DFT results

formula; space group; system; experiment; theory; remark; volume [Å^3/atom]
tetragonal Ti2FeNiSn2; P-4m2, no. 115; (2,2) superlattice; -; DFT-PBE; -; 17.9
CaF2-type nickel disilicide; -; -; volume 13.17 Å³/atom (diffraction); GFN1-xTB (tight binding); -; 15.0
rhombohedral HfNbCN; R3m, no. 160; (4,4) superlattice; -; DFT-PBEsol; -; 11.3
HfTiH4; P4/mmm; 1 + 1 superlattice; -; MACE-MPA-0 (machine-learned potential); doubtful: it relaxed to a cell whose proportions differ from the given one's by over 8%; 8.0
trigonal ordered Ga0.5Al0.5P; P3m1, no. 156; -; -; PET-OMat-S (machine-learned potential); -; 20.9
orthorhombic SrPdPt; Imma, no. 74; (1,1) superlattice; -; DFT-r2SCAN; -; 20.1
L21 Co2FeGe; -; -; -; DFT-PBE; -; 11.8
4H-Ag; P63/mmc; -; volume 18.04 Å³/atom (diffraction); EAM (force field); -; 17.2